Computed values

Q: What does r²SCAN+U, with HSE06's ε∞ give for antipovite (Cu5O2(PO4)2)?
A: The static ε_r is 7.8.

Task: estimate the r2SCAN result for RbNbO3 (R3m).
Answer: static ε_r 19.8
Measurements on RbNbO3 (Amm2) find a static permittivity of 76 (powder, 200 K, dielectric measurement).

Task: estimate the r²SCANh result for GeWO5 (P-1).
Answer: static ε_r 17.1

Q: What does HSE06 give for Sc(C2H3O3N2)(OH)F (No. 2)?
A: The static ε_r is 3.8.

Task: estimate the r²SCAN+U, with PBEsol+U's ε∞ result for FeTi2NbO8 (No. 38).
Answer: static ε_r 123.3

Task: estimate the r²SCAN, with HSE06's ε∞ result for Li5US5 (No. 12).
Answer: static ε_r 16.7

Task: estimate the r²SCAN0 result for Rb2PbF6 (rubidium hexafluoroplumbate) (No. 164).
Answer: static ε_r 7.2

Task: estimate the r²SCAN+U, with HSE06's ε∞ result for KNa2CaFe2(PO4)3 (No. 15).
Answer: static ε_r 9.0